Relaxed structures from a DFT study of Pd on La's site in LaAlO3 (R-3c)

They can include metastable forms and reference structures, such as a clean host or a free molecule. Learned potentials proposed many of the starting structures, and made any amorphous part.

A periodic cell (Al16La15O48Pd, charge -1), relaxed in r2SCAN:
80
Lattice="-5.3688 3.0997 8.7405 -5.3688 -3.0997 -8.7405 0 -6.1993 8.7405" pbc="T T T"
Pd -5.007 -3.726 -5.465
Al -8.012 -1.566 -4.394
Al -2.736 -1.548 -4.359
O -5.23 -4.478 -3.502
O -6.827 -2.299 -3.138
O -4.059 -2.056 -3.137
Al -5.358 -3.058 -2.227
O -6.614 -4.076 -1.175
O -3.941 -3.872 -1.197
La -5.377 -6.208 -1.066
La -2.679 -1.558 -1.1
La -8.04 -1.549 -1.13
O -5.487 -1.645 -0.947
Al -5.376 -0.004 0.001
Al -0.042 0.011 0.036
O -5.334 -7.633 0.943
O -7.95 -2.995 0.934
O -1.559 -0.609 0.942
O -2.589 -3.055 1.022
O -6.782 -5.417 1.149
O -4.106 -5.283 1.086
La -5.347 -3.126 1.086
O -6.882 -0.55 1.108
O -4.183 -0.857 1.203
O -9.609 -0.812 1.31
Al -5.377 -6.243 2.204
Al -8.033 -1.598 2.188
Al -2.661 -1.505 2.167
O -1.137 -2.156 3.132
O -3.916 -6.847 3.216
O -6.554 -2.23 3.162
O -6.702 -6.994 3.275
La -7.998 -4.746 3.272
O -5.431 -4.673 3.34
La -2.709 -4.672 3.271
O -9.166 -2.724 3.278
O -3.854 -2.492 3.311
La -5.338 0.012 3.275
O -2.849 -0.035 3.334
O -8.294 -0.096 3.414
Al -10.707 -3.14 4.362
Al -5.346 -3.095 4.371
O -2.536 -6.102 5.345
La -5.38 -6.243 5.417
O -8.025 -6.132 5.4
O -6.827 -3.708 5.436
O -1.454 -3.609 5.436
O -5.277 -1.5 5.375
La -2.649 -1.484 5.412
La -8.036 -1.561 5.48
O -6.793 0.715 5.524
O -4.107 0.913 5.466
O -9.541 -3.911 5.619
O -4.14 -3.943 5.566
Al -2.678 -4.645 6.548
Al -8.054 -4.657 6.576
Al -5.357 -0.019 6.551
O -6.584 -5.394 7.526
O -1.201 -5.367 7.496
O -3.908 -5.629 7.647
La -5.349 -3.135 7.644
O -6.614 -0.948 7.645
O -3.93 -0.763 7.55
O -9.271 -5.612 7.727
O -8.116 -3.182 7.744
O -5.415 1.473 7.748
O -2.773 -3.196 7.763
Al -8.045 -1.57 8.739
Al -2.678 -1.555 8.716
O -5.254 -4.585 9.725
La -5.369 -0.024 9.815
La -8.131 -4.654 9.886
La -2.649 -4.663 9.879
O -6.8 -2.38 9.914
O -4.113 -2.143 9.854
Al -5.386 -3.117 10.919
O -6.656 -4.106 11.98
O -3.98 -3.834 11.955
O -5.533 -1.638 12.127
La -5.36 -3.133 14.208

A periodic cell (Al16La15O48Pd, charge -1, atomic moments summing to 1.9 μB), relaxed in r2SCAN with forces of up to 0.23 eV/Å left:
80
Lattice="-5.3688 3.0997 8.7405 -5.3688 -3.0997 -8.7405 0 -6.1993 8.7405" pbc="T T T"
Pd -5.012 -3.73 -5.462
Al -8.011 -1.569 -4.392
Al -2.718 -1.553 -4.372
O -5.291 -4.572 -3.381
O -4.057 -2.122 -3.178
O -6.827 -2.319 -3.137
Al -5.365 -3.081 -2.216
O -3.939 -3.864 -1.179
La -5.374 -6.208 -1.082
O -6.619 -4.056 -1.119
La -2.68 -1.551 -1.098
La -8.043 -1.549 -1.11
O -5.461 -1.636 -0.975
Al -0.017 0.007 0.026
O -5.318 -7.642 0.943
O -2.612 -3.055 1.013
O -7.967 -3.017 0.982
O -1.503 -0.645 0.983
O -4.118 -5.275 1.09
La -5.358 -3.109 1.084
O -6.825 -0.57 1.083
O -6.796 -5.432 1.172
O -9.5 -0.808 1.19
O -4.151 -0.836 1.192
Al -5.374 -6.246 2.202
Al -8.009 -1.551 2.155
Al -2.666 -1.522 2.179
O -3.905 -6.864 3.201
O -6.598 -2.27 3.166
O -1.236 -2.269 3.178
O -6.679 -7.032 3.276
La -8.014 -4.71 3.272
La -2.699 -4.668 3.284
O -9.291 -2.505 3.276
O -3.904 -2.495 3.294
O -2.835 -0.052 3.347
La -5.347 0.005 3.268
O -5.441 -4.693 3.351
O -8.147 -0.066 3.369
Al -5.363 -3.1 4.371
Al -0.022 -3.14 4.396
La -5.371 -6.262 5.413
O -8.007 -6.129 5.38
O -2.571 -6.122 5.358
O -6.834 -3.694 5.435
O -5.29 -1.49 5.365
La -2.652 -1.496 5.424
O -1.463 -3.671 5.462
La -8.06 -1.531 5.474
O -6.785 0.732 5.537
O -4.106 0.923 5.459
O -9.514 -3.911 5.571
O -4.145 -3.934 5.569
Al -5.356 -0.014 6.548
Al -8.05 -4.65 6.56
Al -2.686 -4.654 6.556
O -6.586 -5.393 7.52
O -1.219 -5.385 7.52
O -3.928 -0.754 7.549
O -3.914 -5.619 7.647
La -5.352 -3.126 7.645
O -6.618 -0.938 7.646
O -9.284 -5.596 7.672
O -8.122 -3.176 7.742
O -5.42 1.478 7.728
O -2.772 -3.193 7.768
Al -5.364 -6.2 8.733
Al -8.049 -1.569 8.743
Al -2.686 -1.554 8.732
O -5.261 -4.577 9.723
La -5.386 0.012 9.816
La -8.123 -4.653 9.873
La -2.633 -4.68 9.879
O -6.806 -2.365 9.927
O -4.122 -2.129 9.853
Al -5.374 -3.105 10.919
O -3.954 -3.832 11.939
O -6.626 -4.065 11.999
O -5.473 -1.62 12.123
La -5.37 -3.123 14.208

A periodic cell (Al16La15O48Pd, charge +1), relaxed in r2SCAN with forces of up to 0.14 eV/Å left:
80
Lattice="-5.3688 3.0997 8.7405 -5.3688 -3.0997 -8.7405 0 -6.1993 8.7405" pbc="T T T"
Pd -4.904 -3.905 -5.464
Al -8.015 -1.564 -4.393
O -5.223 -4.497 -3.524
O -6.804 -2.309 -3.173
O -4.06 -2.091 -3.16
Al -5.356 -3.048 -2.221
O -6.616 -4.066 -1.187
O -3.956 -3.87 -1.181
La -8.031 -1.547 -1.159
La -2.685 -1.544 -1.095
La -5.384 -6.218 -1.033
O -5.484 -1.63 -0.968
O -5.339 -7.654 0.976
O -7.958 -3.008 0.981
O -1.529 -0.627 0.966
O -6.769 -5.413 1.137
O -4.09 -5.31 1.087
La -5.322 -3.138 1.074
O -2.588 -3.072 1.055
O -6.859 -0.535 1.094
O -4.17 -0.861 1.189
O -9.599 -0.821 1.331
Al -7.937 -1.566 2.12
Al -5.377 -6.239 2.201
Al -2.667 -1.494 2.161
O -3.943 -6.862 3.231
O -6.591 -2.228 3.181
O -1.102 -2.125 3.159
O -6.724 -6.954 3.274
La -7.978 -4.768 3.274
O -5.429 -4.654 3.31
La -2.74 -4.695 3.274
O -9.307 -2.469 3.27
O -3.843 -2.47 3.323
La -5.304 0.029 3.277
O -2.821 -0.018 3.318
O -8.339 -0.108 3.39
Al -2.741 -7.736 4.387
Al -0.047 -3.209 4.431
Al -5.35 -3.099 4.37
La -5.381 -6.237 5.422
O -8.034 -6.147 5.417
O -2.539 -6.118 5.36
O -6.834 -3.729 5.413
O -5.293 -1.517 5.397
La -2.692 -1.479 5.441
O -1.478 -3.621 5.455
La -7.977 -1.557 5.549
O -6.784 0.705 5.499
O -4.092 0.883 5.463
O -4.143 -3.956 5.551
O -9.528 -3.912 5.573
Al -5.353 -0.015 6.548
Al -8.053 -4.659 6.569
Al -2.685 -4.646 6.552
O -6.588 -5.379 7.534
O -1.212 -5.364 7.511
O -3.915 -5.62 7.645
La -5.333 -3.159 7.643
O -6.628 -0.921 7.646
O -3.945 -0.752 7.581
O -9.276 -5.604 7.74
O -8.115 -3.161 7.711
O -5.407 1.49 7.729
O -2.783 -3.186 7.76
Al -5.37 -6.198 8.738
Al -8.05 -1.573 8.744
Al -2.678 -1.556 8.723
Al -0.052 -6.182 8.77
O -5.238 -4.589 9.74
La -5.405 -0.069 9.743
La -2.648 -4.662 9.869
La -8.121 -4.613 9.857
O -6.78 -2.38 9.891
O -4.093 -2.146 9.878
Al -5.382 -3.116 10.921
O -6.678 -4.11 11.967
O -3.994 -3.823 11.982
O -5.524 -1.602 12.107
La -5.361 -3.166 14.215

A periodic cell (Al16La15O48Pd, charge -3), relaxed in r2SCAN:
80
Lattice="-5.3688 3.0997 8.7405 -5.3688 -3.0997 -8.7405 0 -6.1993 8.7405" pbc="T T T"
Al -5.364 -3.105 -8.711
Pd -5.365 -3.154 -5.485
Al -5.371 -6.179 -4.383
Al -8.015 -1.571 -4.388
O -5.234 -4.724 -3.187
O -6.815 -2.401 -3.197
O -4.019 -2.19 -3.181
Al -5.363 -3.106 -2.223
La -5.377 -6.202 -1.095
O -6.649 -4 -1.093
O -3.965 -3.759 -1.07
La -8.045 -1.551 -1.096
O -5.509 -1.561 -1.081
La -2.67 -1.568 -1.095
O -5.234 -7.685 0.994
O -9.385 -0.912 0.993
O -1.451 -0.708 1.004
O -6.784 -5.539 1.075
O -4.101 -5.288 1.11
O -7.886 -3.096 1.093
La -5.37 -3.107 1.093
O -2.53 -3.123 1.079
O -4.09 -0.925 1.088
O -6.749 -0.652 1.093
Al -5.369 -6.238 2.198
Al -8.073 -1.537 2.196
Al -2.652 -1.548 2.194
O -6.715 -6.984 3.264
O -3.918 -6.792 3.282
La -8.035 -4.68 3.276
O -5.52 -4.649 3.276
La -2.67 -4.636 3.275
O -9.289 -2.525 3.267
O -3.971 -2.47 3.254
O -1.348 -2.337 3.285
O -6.632 -2.215 3.278
O -8.053 -0.011 3.279
La -5.39 -0.004 3.273
O -2.904 -0.013 3.278
Al -5.364 -3.108 4.377
Al -8.074 1.522 4.354
La -5.366 -6.303 5.396
O -2.508 -6.21 5.449
O -9.469 -4.018 5.444
La -8.131 -1.512 5.398
La -2.598 -1.511 5.396
O -7.9 -6.185 5.467
O -4.11 -4.043 5.455
O -1.415 -3.768 5.481
O -6.791 -3.711 5.476
O -5.168 -1.554 5.455
O -6.751 0.642 5.46
O -4.085 0.909 5.465
Al -2.692 -4.666 6.554
Al -8.049 -4.641 6.557
Al -5.352 -0.017 6.554
O -9.334 -5.555 7.619
O -3.946 -5.586 7.631
O -1.274 -5.316 7.639
La -5.363 -3.103 7.646
O -6.636 -0.933 7.628
O -5.505 1.54 7.635
O -6.631 -5.285 7.656
O -8.232 -3.111 7.65
O -2.854 -3.114 7.653
O -3.95 -0.643 7.654
Al -5.351 -6.199 8.735
Al -8.05 -1.572 8.735
Al -2.695 -1.551 8.737
O -5.163 -4.652 9.824
O -6.793 -2.495 9.82
O -4.11 -2.166 9.842
La -8.13 -4.709 9.892
La -2.599 -4.706 9.896
La -5.362 0.092 9.894
Al -5.364 -3.108 10.913
O -6.631 -4.006 12.007
O -3.968 -3.752 12.032
O -5.521 -1.574 12.025
La -5.364 -3.112 14.2

A periodic cell (Al16La15O48Pd, charge -2, atomic moments summing to 1 μB), relaxed in r2SCAN with forces of up to 0.12 eV/Å left:
80
Lattice="-5.3688 3.0997 8.7405 -5.3688 -3.0997 -8.7405 0 -6.1993 8.7405" pbc="T T T"
Al -5.367 -3.103 -8.718
Pd -5.184 -2.782 -5.465
Al -5.376 -6.162 -4.388
Al -8.024 -1.581 -4.383
O -5.232 -4.643 -3.285
O -6.802 -2.36 -3.179
O -4.017 -2.126 -3.127
Al -5.37 -3.102 -2.213
La -5.373 -6.195 -1.115
O -6.672 -4.053 -1.137
O -3.989 -3.818 -1.094
La -8.058 -1.559 -1.093
La -2.676 -1.552 -1.076
O -5.53 -1.615 -0.99
Al -2.691 -4.66 -0.002
O -5.198 -7.643 0.936
O -7.87 -3.053 1.034
O -2.533 -3.059 1.008
O -9.379 -0.874 0.989
O -6.782 -5.508 1.109
La -5.37 -3.09 1.088
O -4.057 -0.835 1.095
O -1.402 -0.655 1.093
O -4.094 -5.23 1.164
O -6.733 -0.598 1.185
Al -5.376 -6.209 2.177
Al -8.091 -1.543 2.192
Al -2.645 -1.539 2.197
O -6.668 -7.17 3.203
O -9.346 -2.561 3.19
O -4.019 -2.509 3.181
O -3.945 -6.836 3.273
La -8.069 -4.657 3.27
La -2.671 -4.631 3.276
O -1.364 -2.367 3.274
O -6.689 -2.244 3.301
O -8.243 -0.063 3.346
La -5.365 -0.019 3.28
O -5.574 -4.708 3.351
O -2.91 -0.077 3.36
Al -5.374 -3.104 4.377
Al -8.055 1.538 4.372
La -5.374 -6.262 5.423
O -2.479 -6.163 5.386
O -7.887 -6.131 5.365
O -4.067 -3.976 5.444
La -8.126 -1.526 5.42
O -5.158 -1.51 5.396
La -2.606 -1.524 5.416
O -6.745 0.671 5.44
O -9.43 -3.932 5.456
O -1.379 -3.723 5.543
O -4.074 0.955 5.516
O -6.747 -3.685 5.557
Al -5.363 -0.015 6.546
Al -2.687 -4.662 6.55
Al -8.052 -4.644 6.552
O -9.369 -5.598 7.54
O -3.996 -5.614 7.549
O -6.678 -5.371 7.644
O -1.308 -5.365 7.643
La -5.364 -3.093 7.645
O -6.673 -0.964 7.567
O -3.978 -0.696 7.645
O -8.229 -3.17 7.741
O -2.865 -3.163 7.722
O -5.54 1.494 7.685
Al -5.362 -6.197 8.738
Al -2.697 -1.554 8.743
O -5.184 -4.587 9.733
O -6.777 -2.411 9.847
La -8.103 -4.69 9.863
La -2.624 -4.702 9.87
O -4.094 -2.125 9.894
La -5.38 0.078 9.871
Al -5.368 -3.108 10.912
O -6.657 -4.084 11.936
O -3.965 -3.818 11.988
O -5.529 -1.638 12.108
La -5.356 -3.097 14.2

A periodic cell (Al16La15O48Pd, atomic moments summing to 0.9 μB), relaxed in r2SCAN with forces of up to 0.18 eV/Å left:
80
Lattice="-5.3688 3.0997 8.7405 -5.3688 -3.0997 -8.7405 0 -6.1993 8.7405" pbc="T T T"
Pd -4.937 -3.848 -5.465
Al -8.011 -1.565 -4.394
Al -2.74 -1.545 -4.355
O -5.228 -4.486 -3.517
O -6.813 -2.301 -3.153
O -4.06 -2.072 -3.148
Al -5.354 -3.056 -2.225
O -6.608 -4.078 -1.182
O -3.945 -3.88 -1.191
La -8.032 -1.552 -1.142
La -2.679 -1.552 -1.096
La -5.376 -6.221 -1.048
O -5.475 -1.646 -0.95
Al -5.374 -0.005 0
Al -0.045 0.012 0.033
O -7.955 -3.001 0.949
O -5.341 -7.646 0.96
O -2.597 -3.064 1.034
O -1.543 -0.616 0.954
O -6.774 -5.408 1.15
O -4.099 -5.295 1.087
La -5.336 -3.133 1.082
O -6.872 -0.543 1.103
O -4.175 -0.852 1.202
O -9.605 -0.818 1.324
Al -7.977 -1.588 2.15
Al -5.378 -6.243 2.203
Al -2.66 -1.5 2.164
O -1.115 -2.143 3.14
O -3.926 -6.862 3.216
O -6.566 -2.239 3.162
O -6.707 -6.982 3.276
La -7.99 -4.749 3.272
O -5.421 -4.669 3.33
La -2.72 -4.69 3.275
O -9.232 -2.606 3.276
O -3.842 -2.489 3.317
La -5.316 0.012 3.278
O -2.829 -0.032 3.333
O -8.316 -0.107 3.406
Al -5.345 -3.099 4.368
La -5.38 -6.246 5.411
O -8.039 -6.137 5.402
O -2.544 -6.109 5.35
O -6.831 -3.718 5.423
O -1.464 -3.615 5.442
O -5.29 -1.507 5.378
La -2.667 -1.483 5.427
La -8.007 -1.563 5.518
O -6.786 0.713 5.517
O -4.099 0.899 5.463
O -9.535 -3.913 5.605
O -4.139 -3.942 5.565
Al -2.677 -4.647 6.549
Al -5.351 -0.022 6.549
Al -8.053 -4.662 6.573
O -6.583 -5.4 7.52
O -1.203 -5.376 7.495
O -3.91 -5.625 7.647
La -5.339 -3.148 7.644
O -6.617 -0.94 7.646
O -3.934 -0.769 7.56
O -9.27 -5.617 7.734
O -8.103 -3.179 7.732
O -5.402 1.475 7.741
O -2.766 -3.197 7.767
Al -8.045 -1.577 8.743
Al -2.673 -1.557 8.719
O -5.257 -4.586 9.727
La -5.386 -0.05 9.775
La -2.641 -4.664 9.881
La -8.129 -4.636 9.868
O -6.79 -2.375 9.914
O -4.103 -2.145 9.865
Al -5.383 -3.12 10.923
O -6.662 -4.116 11.976
O -3.984 -3.838 11.961
O -5.516 -1.631 12.127
Al -5.374 -0.084 13.14
La -5.361 -3.152 14.211

A periodic cell (Al16La15O48Pd, charge +1), relaxed in r2SCAN with forces of up to 0.29 eV/Å left:
80
Lattice="-5.3688 3.0997 8.7405 -5.3688 -3.0997 -8.7405 0 -6.1993 8.7405" pbc="T T T"
Pd -5.362 -2.366 -5.718
Al -5.369 -6.18 -4.381
Al -2.706 -1.585 -4.342
O -6.424 -2.408 -3.683
O -5.196 -4.764 -3.171
O -3.833 -2.324 -3.049
Al -5.329 -3.122 -2.266
O -6.837 -3.827 -1.303
La -5.35 -6.183 -1.17
La -8.05 -1.565 -1.066
La -2.709 -1.569 -1.099
O -5.527 -1.531 -1.141
O -4.144 -3.844 -0.911
Al -8.049 -4.636 -0.022
Al -10.713 -0.035 0.023
O -6.581 -5.475 0.891
O -9.281 -0.902 0.854
O -3.907 -0.779 0.946
O -2.468 -3.009 1.049
O -7.849 -3.118 1.1
La -5.375 -3.039 1.065
O -5.083 -7.781 1.198
O -6.64 -0.704 1.233
O -3.888 -5.358 1.287
O -1.124 -0.585 1.498
Al -5.361 -6.041 2.127
Al -8.137 -1.541 2.184
Al -2.639 -1.521 2.246
O -6.783 -7.137 3.01
O -9.442 -2.506 3.136
O -4.144 -2.396 3.098
O -8.531 0.039 3.212
La -8.113 -4.586 3.279
O -5.599 -4.639 3.269
La -2.629 -4.599 3.303
La -5.347 -0.028 3.275
O -2.959 -0.037 3.326
O -1.498 -2.425 3.443
O -6.822 -2.18 3.429
O -4.262 -6.971 3.501
Al -5.376 -3.079 4.366
Al -2.691 1.499 4.352
O -9.308 -3.966 5.336
O -3.937 -3.924 5.305
O -6.597 0.71 5.259
O -7.843 -6.241 5.423
La -8.106 -1.55 5.433
La -2.639 -1.556 5.418
O -2.548 -6.215 5.456
La -5.383 -6.142 5.543
O -5.165 -1.55 5.468
O -1.233 -3.91 5.611
O -6.626 -3.824 5.587
O -3.879 0.82 5.65
Al -8.05 -4.647 6.547
Al -2.681 -4.646 6.551
Al -5.366 -0.012 6.556
O -9.5 -5.45 7.527
O -4.107 -5.42 7.532
O -6.827 -0.817 7.463
O -2.821 -3.075 7.617
La -5.37 -3.04 7.624
O -6.789 -5.394 7.745
O -8.21 -3.102 7.657
O -5.597 1.548 7.665
O -4.147 -0.732 7.821
O -1.428 -5.394 7.861
Al -5.369 -6.183 8.729
Al -8.039 -1.529 8.734
O -6.608 -2.327 9.696
La -7.968 -4.65 9.784
La -2.768 -4.659 9.762
O -5.253 -4.635 9.823
La -5.356 0.027 9.873
O -3.913 -2.304 9.963
Al -5.371 -3.097 10.918
O -6.875 -3.943 11.859
O -5.519 -1.602 12.038
O -4.095 -3.844 12.142
La -5.368 -3.098 14.191

A periodic cell (Al16La15O48Pd, charge -1, atomic moments summing to 1.9 μB), relaxed in r2SCAN with forces of up to 0.18 eV/Å left:
80
Lattice="-5.3688 3.0997 8.7405 -5.3688 -3.0997 -8.7405 0 -6.1993 8.7405" pbc="T T T"
Al -5.366 -3.103 -8.73
Pd -5.191 -3.682 -5.365
Al -8.012 -1.568 -4.41
O -6.695 -2.372 -3.351
O -5.166 -4.619 -3.348
O -3.954 -2.169 -3.104
Al -5.362 -3.073 -2.229
O -6.734 -4.001 -1.246
La -5.373 -6.22 -1.082
O -5.577 -1.571 -1.065
La -8.05 -1.55 -1.142
La -2.684 -1.526 -1.1
O -4.067 -3.81 -1.026
O -9.314 -0.882 0.893
O -5.196 -7.697 1
O -6.669 -5.5 0.961
O -3.984 -0.86 0.963
O -7.828 -3.086 1.063
La -5.348 -3.1 1.066
O -2.504 -3.11 1.07
O -1.311 -0.725 1.132
O -3.999 -5.329 1.167
O -6.668 -0.64 1.222
Al -8.049 -1.538 2.143
Al -5.368 -6.239 2.181
Al -2.663 -1.527 2.163
O -9.451 -2.45 3.109
O -4.059 -2.407 3.145
O -6.797 -6.957 3.158
O -5.556 -4.621 3.236
La -8.027 -4.683 3.253
La -2.713 -4.667 3.251
O -8.342 -0.005 3.268
La -5.347 0.011 3.253
O -2.907 0.004 3.251
O -4.021 -6.788 3.368
O -1.391 -2.252 3.37
O -6.768 -2.21 3.38
Al -2.727 -7.757 4.342
Al -5.365 -3.097 4.349
O -3.982 -3.965 5.323
O -9.354 -3.949 5.322
O -6.678 0.659 5.313
La -5.367 -6.26 5.393
O -7.882 -6.19 5.446
O -2.444 -6.186 5.421
O -5.164 -1.558 5.445
La -8.041 -1.538 5.439
La -2.651 -1.516 5.419
O -3.992 0.854 5.535
O -6.668 -3.783 5.555
O -1.298 -3.752 5.577
Al -2.689 -4.653 6.53
Al -8.052 -4.648 6.537
Al -5.362 -0.015 6.527
O -9.446 -5.513 7.505
O -4.082 -5.542 7.476
O -6.746 -0.87 7.517
O -8.247 -3.106 7.622
La -5.369 -3.124 7.641
O -2.891 -3.119 7.646
O -5.55 1.543 7.6
O -1.389 -5.351 7.728
O -6.759 -5.342 7.749
O -4.052 -0.684 7.735
Al -5.364 -6.193 8.721
Al -8.052 -1.564 8.714
Al -2.681 -1.554 8.719
O -6.675 -2.42 9.705
La -8.108 -4.675 9.836
O -5.126 -4.635 9.785
La -5.375 0.015 9.785
La -2.607 -4.69 9.857
O -3.986 -2.198 9.943
Al -5.367 -3.11 10.893
O -6.753 -4.024 11.856
O -5.59 -1.578 12.017
O -4.076 -3.79 12.109
Al -5.383 -0.057 13.1
La -5.353 -3.124 14.184

A periodic cell (Al16La15O48Pd, charge -1, atomic moments summing to 1.9 μB), relaxed in r2SCAN with forces of up to 0.18 eV/Å left:
80
Lattice="-5.3688 3.0997 8.7405 -5.3688 -3.0997 -8.7405 0 -6.1993 8.7405" pbc="T T T"
Pd -5.293 -3.003 -5.976
Al -5.374 -6.157 -4.34
Al -8.01 -1.582 -4.337
Al -2.721 -1.553 -4.339
O -5.235 -4.658 -3.21
O -6.829 -2.387 -3.118
O -4.051 -2.131 -3.12
Al -5.373 -3.095 -2.178
La -5.366 -6.165 -1.081
O -6.651 -4.037 -1.056
O -3.971 -3.787 -1.055
La -8.029 -1.567 -1.063
La -2.72 -1.559 -1.069
O -5.522 -1.593 -0.968
Al -8.061 -4.648 0.045
Al -2.69 -4.648 0.036
Al -5.366 0.007 0.037
O -5.147 -7.737 1.108
O -6.787 -5.572 1.145
O -7.868 -3.067 1.114
La -5.366 -3.086 1.13
O -2.524 -3.043 1.064
O -9.474 -0.914 1.111
O -4.074 -0.847 1.148
O -4.109 -5.242 1.173
O -6.779 -0.596 1.185
O -1.392 -0.585 1.198
Al -8.073 -1.539 2.248
Al -5.359 -6.195 2.255
Al -2.673 -1.54 2.256
O -6.595 -7.208 3.291
O -3.914 -6.745 3.341
La -8.077 -4.643 3.327
La -2.663 -4.627 3.335
O -9.316 -2.529 3.285
O -3.993 -2.509 3.255
O -1.319 -2.292 3.311
O -6.663 -2.17 3.349
O -8.299 0.009 3.331
La -5.363 0.001 3.335
O -5.6 -4.667 3.36
O -2.92 -0.061 3.401
Al -5.377 -3.093 4.422
O -7.879 -6.139 5.416
La -5.373 -6.261 5.465
O -2.472 -6.184 5.484
O -9.464 -3.967 5.52
O -4.098 -4.016 5.488
O -1.408 -3.725 5.543
La -8.128 -1.511 5.46
O -5.143 -1.523 5.472
La -2.616 -1.52 5.471
O -6.774 0.632 5.466
O -4.103 0.971 5.547
O -6.78 -3.671 5.563
Al -2.687 -4.653 6.595
Al -8.051 -4.643 6.592
Al -5.37 -0.005 6.59
O -9.337 -5.611 7.627
O -3.962 -5.59 7.648
O -6.656 -0.951 7.634
O -6.652 -5.338 7.668
O -1.275 -5.294 7.709
La -5.368 -3.092 7.659
O -2.869 -3.125 7.723
O -3.966 -0.64 7.704
O -5.581 1.522 7.718
O -8.228 -3.151 7.763
Al -5.37 3.092 8.719
O -5.214 -4.597 9.803
La -2.682 -4.653 9.896
La -8.026 -4.641 9.897
O -6.781 -2.408 9.891
O -4.096 -2.148 9.907
La -5.388 0.009 9.905
Al -5.362 -3.097 10.956
O -6.634 -4.049 12.012
O -3.932 -3.787 12.02
O -5.514 -1.6 12.115
La -5.361 -3.091 14.213

A periodic cell (Al16La15O48Pd, charge -2, atomic moments summing to 1 μB), relaxed in r2SCAN with forces of up to 0.18 eV/Å left:
80
Lattice="-5.3688 3.0997 8.7405 -5.3688 -3.0997 -8.7405 0 -6.1993 8.7405" pbc="T T T"
Al -5.353 -3.091 -8.696
Pd -5.176 -3.417 -5.438
Al -7.992 -1.561 -4.385
O -5.397 -4.541 -3.402
O -4.019 -2.163 -3.2
O -6.797 -2.224 -3.081
Al -5.342 -3.081 -2.216
O -3.922 -3.958 -1.24
La -5.346 -6.187 -1.082
O -6.602 -3.997 -1.083
La -8.03 -1.532 -1.087
La -2.669 -1.544 -1.091
O -5.316 -1.65 -0.948
Al -8.038 -4.642 -0.004
O -5.4 -7.615 0.928
O -8.072 -2.985 0.947
O -2.734 -3.013 0.969
O -1.471 -0.691 0.978
O -6.805 -0.629 1.047
O -4.093 -5.308 1.073
La -5.34 -3.098 1.095
O -6.766 -5.332 1.227
O -9.462 -0.697 1.251
O -4.123 -0.722 1.251
Al -5.351 -6.234 2.207
Al -8.037 -1.537 2.199
Al -2.645 -1.529 2.193
O -1.278 -2.463 3.124
O -6.579 -2.375 3.104
O -3.877 -6.939 3.156
O -6.658 -6.98 3.312
La -8.01 -4.679 3.278
La -2.667 -4.639 3.298
O -9.224 -2.536 3.311
O -3.909 -2.44 3.32
La -5.337 0.007 3.28
O -5.299 -4.716 3.4
O -7.9 -0.081 3.411
O -2.712 -0.076 3.389
Al -10.712 -3.086 4.37
Al -5.347 -3.09 4.378
Al -8.048 1.547 4.371
O -2.669 -6.089 5.347
O -5.401 -1.454 5.336
La -5.333 -6.266 5.411
O -8.102 -6.099 5.359
O -6.802 -3.731 5.423
La -8.076 -1.524 5.427
La -2.612 -1.498 5.417
O -4.083 0.894 5.441
O -1.413 -3.716 5.46
O -9.476 -3.795 5.648
O -4.1 -3.815 5.63
O -6.749 0.854 5.62
Al -8.024 -4.635 6.57
Al -2.659 -4.641 6.573
Al -5.337 -0.005 6.558
O -6.569 -5.485 7.459
O -1.202 -5.473 7.49
O -3.908 -0.847 7.479
O -3.896 -5.553 7.691
O -9.262 -5.538 7.707
La -5.339 -3.096 7.651
O -6.593 -0.882 7.69
O -7.957 -3.199 7.806
O -2.626 -3.202 7.808
O -5.277 1.463 7.776
Al -5.347 -6.19 8.736
Al -8.024 -1.553 8.751
O -5.398 -4.543 9.7
O -4.104 -2.17 9.819
La -8.089 -4.667 9.893
La -2.602 -4.688 9.895
La -5.339 0.058 9.875
O -6.777 -2.238 10.011
Al -5.349 -3.088 10.93
O -3.93 -3.929 11.871
O -6.594 -3.989 12.049
O -5.305 -1.651 12.185
La -5.337 -3.105 14.21
